Simulation summary

r2SCANh run on Zn₂I₅Cl (C2) finished: cell volume per atom = 40.4 Å^3/atom
DFT (r2SCAN) run on hafnium titanium nitride (HfTi₃N₄) (Pm3̄m) finished: cell volume per atom = 10.1 Å^3/atom
r2SCAN+rVV10 run on potassium sodium gold antimonide (KNaAuSb) (Pmmn) finished: cell volume per atom = 28.9 Å^3/atom
DFT (r2SCAN) run on Pr₂₃Ru₇Tl₄ intermetallic (P6₃mc) finished: cell volume per atom = 29.3 Å^3/atom
PBE0 run on Sr₂SF₂ (P3̄m1) finished: cell volume per atom = 20.7 Å^3/atom
DFT (r2SCAN) run on titanium ruthenium oxide (TiRu₇O₁₆) (Immm) finished: cell volume per atom = 10.5 Å^3/atom
DFT (r2SCAN) run on CuGa₃As₂Se₂ (P4̄m2) finished: cell volume per atom = 22.3 Å^3/atom
r2SCAN+rVV10 run on Ba₄PbBi₅ intermetallic (Pmmm) finished: cell volume per atom = 38.5 Å^3/atom
DFT (r2SCAN) run on DyIr₃Be₂ intermetallic (P6/mmm) finished: cell volume per atom = 14.3 Å^3/atom
DFT (r2SCAN) run on Be(OH)2 (P212121) finished: cell volume per atom = 7.4 Å^3/atom; vs lab value: volume 7.38 Å³/atom (diffraction)
r2SCAN+rVV10 run on Mg₂SiSe₄ (I4̄) finished: cell volume per atom = 25.2 Å^3/atom
DFT (PBEsol) run on MgBe₃ intermetallic (Pm3̄m) finished: cell volume per atom = 11.2 Å^3/atom
DFT (r2SCAN) run on scandium iridium oxide (ScIr₂O₆) (P3̄1m) finished: cell volume per atom = 11.3 Å^3/atom
r2SCAN+rVV10 run on cesium potassium thallium fluoride (Cs₂KTlF₆) (Fm3̄m) finished: cell volume per atom = 20.2 Å^3/atom
DFT (r2SCAN) run on SrCu2Si2 (I4/mmm) finished: cell volume per atom = 17.2 Å^3/atom; vs lab value: volume 17.64 Å³/atom (diffraction)
DFT (r2SCAN) run on Pb6TeO6F6 (R-3) finished: cell volume per atom = 17.0 Å^3/atom
hybrid DFT (HSE06) run on lanthanum molybdenum oxide (LaMoO₃) (Pnma) finished: cell volume per atom = 13.1 Å^3/atom
r2SCAN+U run on vanadium oxide (V₂O₅) (C2/m) finished: cell volume per atom = 14.5 Å^3/atom; vs lab value: V2O5 (Pmmn): volume 12.65 Å³/atom (diffraction)
r2SCAN+U run on potassium titanium tungsten oxide (K₂TiW₃O₁₂) (Pn3̄m) finished: cell volume per atom = 12.8 Å^3/atom
r2SCANh run on magnesium copper silver antimonide (Mg₄CuAg₃Sb₄) (P4̄3m) finished: cell volume per atom = 22.1 Å^3/atom
DFT (r2SCAN) run on yttrium gallium carbide (YGaC₃) (P6/mmm) finished: cell volume per atom = 13.4 Å^3/atom
DFT (r2SCAN) run on Ga2AlO4 (R3m) finished: cell volume per atom = 11.2 Å^3/atom
r2SCAN+rVV10 run on Be5Se4S (R3m) finished: cell volume per atom = 16.5 Å^3/atom
hybrid DFT (HSE06) run on lead titanium oxide (PbTi₃O₇) (R3̄m) finished: cell volume per atom = 11.3 Å^3/atom
DFT (r2SCAN) run on cesium rubidium oxide (Cs₂Rb₄O) (I4₁/acd) finished: cell volume per atom = 68.8 Å^3/atom
r2SCAN+U run on thallium titanium oxide (Tl₂TiO₃) (Pnma) finished: cell volume per atom = 18.7 Å^3/atom
DFT (r2SCAN) run on LiC6 (P6/mmm) finished: cell volume per atom = 8.4 Å^3/atom
DFT (r2SCAN) run on Sc5Ta2C4N3 (R-3m) finished: cell volume per atom = 11.6 Å^3/atom
DFT (r2SCAN) run on K3Na4Mn12Ga4As12Te4 (P-3m1) finished: cell volume per atom = 25.1 Å^3/atom
DFT (r2SCAN) run on Y6Al2C (Fm-3m) finished: cell volume per atom = 25.4 Å^3/atom
r2SCAN+rVV10 run on Se (P2/c) finished: cell volume per atom = 28.1 Å^3/atom; vs lab value: Se (P21/c): volume 30.13 Å³/atom (diffraction)
DFT (r2SCAN) run on Ge (P4₁2₁2) finished: cell volume per atom = 23.3 Å^3/atom; vs lab value: Ge (Fd-3m): volume 22.63 Å³/atom (diffraction)